Simulation summary

Heusler Pd2ZrIn (no spin) was studied in r2SCAN, where its K0 equals 152 GPa. indium tungsten oxide (In6WO12) (R-3) was studied in PBEsol, where its K0 equals 165 GPa. MnSn2O6 (P42/mnm) was studied in r2SCAN+U+rVV10, where its K0 equals 222 GPa. Within r2SCAN, intermetallic Ta2WOs (Fm-3m) is found to have a K0 of 287 GPa. Within r2SCAN, BaRhGe3 (I4mm) is found to have a K0 of 85 GPa. SrTeO4 (P21/c) was studied in r2SCAN+rVV10, where its K0 equals 54 GPa. intermetallic Ag3Cd (I4/mmm) was studied in r2SCAN+rVV10, where its K0 equals 105 GPa. Within r2SCAN, Nb2Ni7 (C2/m) is found to have a K0 of 236 GPa. In the lab, Y2O3 (Ia-3) shows a bulk modulus of 143 GPa. cubic Y2O3 (Ia-3) was studied in r2SCAN+U+rVV10, where its K0 equals 152 GPa. Within r2SCAN+rVV10, Ba7B4S13 (C2/c) is found to have a K0 of 38 GPa. In the lab, BaSi2 (Pnma) shows a bulk modulus of 27.94 GPa (powder, high-pressure X-ray diffraction). Within r2SCAN, orthorhombic BaSi2 (Pnma) is found to have a K0 of 34 GPa. calcium tin arsenide (Ca5Sn2As6) (Pbam) was studied in r2SCAN, where its K0 equals 48 GPa. BaAl2Ti2O8 (P-3) was studied in r2SCAN, where its K0 equals 77 GPa. ThFe2SiC (Cmcm) was studied in PBEsol, where its K0 equals 196 GPa. Sc2Ir5SiB2 (P4/mbm) was studied in r2SCAN, where its K0 equals 265 GPa. Experiment gives LaGaO3 (Pnma) a bulk modulus of 165 GPa (second-order Birch-Murnaghan fit to published V-P data). orthorhombic perovskite LaGaO3 was studied in r2SCAN+rVV10, where its K0 equals 185 GPa.